* ScAu (Pmma): DFT-PBEsol density of electronic states g(E) within roughly 0.4 eV on either side of the Fermi level 0.822 states/eV per atom
* platinum germanide (PtGe2) (Fm-3m, #225): DFT-HSE06 density of electronic states g(E) within roughly 0.4 eV on either side of the Fermi level 0.331 states/eV per atom
* Ti-V-Mo compound Ti8VMo (P4/m, #83), 1:1 superlattice: MGGAC density of electronic states g(E) within roughly 0.4 eV on either side of the Fermi level 1.619 states/eV per atom
* Ta-Nb-W compound Ta2NbW3 (R-3m, #166): MVS density of electronic states g(E) within roughly 0.4 eV on either side of the Fermi level 0.508 states/eV per atom
* iron cobalt silicide (FeCoSi) (Pnma, #62): DFT-r2SCAN (remark: doubtful: it relaxed to a cell whose proportions differ from the given one's by over 8%) density of electronic states g(E) within roughly 0.4 eV on either side of the Fermi level 0.417 states/eV per atom, degree of spin polarisation around E_F -47.18 %, highest spin moment of any atom 2.683 μB
* Os-Al compound Os4Al (I4/m, #87): optB86b-vdW density of electronic states g(E) within roughly 0.4 eV on either side of the Fermi level 0.960 states/eV per atom
* cubic perovskite CaNbO3 (Pm-3m, #221): DFT (LDA) density of electronic states g(E) within roughly 0.4 eV on either side of the Fermi level 0.242 states/eV per atom
* Hf2Zr2C2SeS (P-6m2, #187), 1:1 superlattice: DFT-PBEsol density of electronic states g(E) within roughly 0.4 eV on either side of the Fermi level 0.213 states/eV per atom
* AlCo2 (Fd-3m): DFT-PBEsol density of electronic states g(E) within roughly 0.4 eV on either side of the Fermi level 1.174 states/eV per atom, degree of spin polarisation around E_F -42.16 %, highest spin moment of any atom 1.188 μB
* USbTe (P4/nmm, #129): TM density of electronic states g(E) within roughly 0.4 eV on either side of the Fermi level 1.157 states/eV per atom, degree of spin polarisation around E_F 79.30 %, highest spin moment of any atom 2.483 μB; vs experiment: ordered moment 1.93 μB (tetragonal P4/nmm, single crystal, for U, magnetization)
* tantalum niobium telluride (TaNbTe4) (P3m1, #156), 2:2 superlattice: r²SCAN+D3(BJ) density of electronic states g(E) within roughly 0.4 eV on either side of the Fermi level 0.722 states/eV per atom
* La-Cu-In-Ga compound LaCuInGa2 (Imm2, #44): DFT-PBEsol density of electronic states g(E) within roughly 0.4 eV on either side of the Fermi level 0.310 states/eV per atom
* CaPbCu4O6 (Pmm2), 1 + 1 superlattice: LDA+U density of electronic states g(E) within roughly 0.4 eV on either side of the Fermi level 0.304 states/eV per atom
* WNi3 (P4/mmm): DFT-r2SCAN density of electronic states g(E) within roughly 0.4 eV on either side of the Fermi level 1.412 states/eV per atom
* La-Mg-Pb compound La2MgPb (Fm-3m, #225): revTPSS (remark: doubtful: the average over energy may be far from the value at the Fermi level itself, and can even change the other way) density of electronic states g(E) within roughly 0.4 eV on either side of the Fermi level 0.901 states/eV per atom
* A15 V3Pt (Pm-3n): revTPSS density of electronic states g(E) within roughly 0.4 eV on either side of the Fermi level 1.226 states/eV per atom
* Pd-Ga compound Pd2Ga3 (P-3m1, #164): SOGGA density of electronic states g(E) within roughly 0.4 eV on either side of the Fermi level 0.277 states/eV per atom
* Fe-Ru-Al compound FeRuAl2 (P4/mmm, #123): DFT-HSE06 density of electronic states g(E) within roughly 0.4 eV on either side of the Fermi level 0.274 states/eV per atom, degree of spin polarisation around E_F -11.56 %, highest spin moment of any atom 2.704 μB
* Pt-Ag-Au compound Pt2Ag5Au5 (Pmma, #51), 2:2 superlattice: DFT-r2SCAN density of electronic states g(E) within roughly 0.4 eV on either side of the Fermi level 0.343 states/eV per atom
* strontium nickel platinum germanide (SrNiPtGe) (P2/m, #10), 1:1 superlattice: SOGGA density of electronic states g(E) within roughly 0.4 eV on either side of the Fermi level 0.525 states/eV per atom
* Zr2CuAsP (P3m1, #156), 4:4 superlattice: DFT-HSE06 (remark: doubtful: the average over energy may be far from the value at the Fermi level itself, and can even change the other way) density of electronic states g(E) within roughly 0.4 eV on either side of the Fermi level 0.374 states/eV per atom
* CoNiPdInSb (Pmm2, #25), 1:1 superlattice: DFT (LDA) density of electronic states g(E) within roughly 0.4 eV on either side of the Fermi level 0.783 states/eV per atom, degree of spin polarisation around E_F -1.79 %, highest spin moment of any atom 0.081 μB
* ruthenium carbide (RuC2) (Pmmn, #59): revTPSS density of electronic states g(E) within roughly 0.4 eV on either side of the Fermi level 0.555 states/eV per atom
* Ir3SiGe (P2/m), 1 + 1 superlattice: rSCAN density of electronic states g(E) within roughly 0.4 eV on either side of the Fermi level 0.223 states/eV per atom